First-principles data

* CaK₂IBr₃ (Cm): DFT (r2SCAN) highest zone-center phonon frequency of the computed cell 200.0 cm-1, ΔH_mix relative to K₂CaBr₄ (C2/m) and K₂CaI₄ (C2/m) -2.988 meV atom⁻¹
* Nb₂SrBa₃O₉ (P-3m1), +1.2% (0001) biaxial strain: DFT (r2SCAN) lattice parameter along the a axis 6.029 Å, c 7.531 Å, D_calc 5.809 g cm⁻³, nearest-neighbor distance averaged over all atoms 2.181 Å, min. Nb–1NN distance 1.897 Å, distance from niobium to the furthest atom in its first coordination sphere 1.897 Å
* Al₂CoY (Cmcm): DFT-PBEsol DOS within ~0.2 eV of E_F 0.744 states/eV per atom
* Ni₄TeS₃ (Pm), -0.75% axial strain in the [100] direction: r²SCAN+rVV10 calculated energy gap 0.00 eV
* La₂OTe₂ (Ibam): DFT (r2SCAN) direction-averaged hole mass m_h (harmonic mean) 0.413 mₑ
* NaS (R3m): PET-MAD-S 1.6+D3(BJ) (machine-learned potential) volume per atom 21.6 Å³/atom [experiment: NaS (R-3m): volume = 26.23 Å³/atom (diffraction)]
* NiBaF₆ (R-3m), +2% axial strain in the [1-100] direction: DFT (r2SCAN) (remark: without LO-TO splitting) highest optical phonon frequency at Γ 632 cm-1
* Cs2AgBr (P4/mmm): rVV10 calculated energy gap 0.63 eV
* Cs2HgPbSe4 (I-4): SOGGA11 volume per atom 46.8 Å³/atom
* InAl4N5 (I-4m2): EV93 m_e* 0.30 mₑ
* SrPtO3 (P63mc): DFT-PBEsol volume per atom 14.3 Å³/atom
* AlGaSrTe₂S₂ (Pnc2): DFT (r2SCAN) mean nearest-neighbour (NN) distance of sulfur for a coordination number of 2 2.294 Å
* Rb2Pt3Se4 (Fmmm): DFT-PBEsol direction-averaged hole mass m_h (harmonic mean) 0.645 mₑ, Voigt–Reuss–Hill shear modulus 7.97 GPa, VRH-averaged elastic modulus E 21.36 GPa, ν (Hill average) 0.340, longitudinal sound velocity v_l (polycrystalline) 2.118 km/s
* InAl₃Ni₂ (Pn-3m): MACE-MPA-0 (machine-learned potential) speed of sound (shear waves, polycrystal) 2.819 km/s, θ_D from the mean sound velocity 368.7 K
* Ga₂AlInP₄ (Amm2): hybrid DFT (HSE06) (remark: without LO-TO splitting) highest optical phonon frequency at Γ 419 cm-1
* hexagonal diamond Si (P6₃/mmc), (0001) in-plane biaxial strain of +1.5%, no out-of-plane cell relaxation: DFT-PBEsol (remark: without LO-TO splitting) highest optical phonon frequency at Γ 492 cm-1 [experiment: unstrained Si (4-layer polytype, P63/mmc): highest zone-centre phonon = 516 cm⁻¹ (powder, Raman at room temperature)]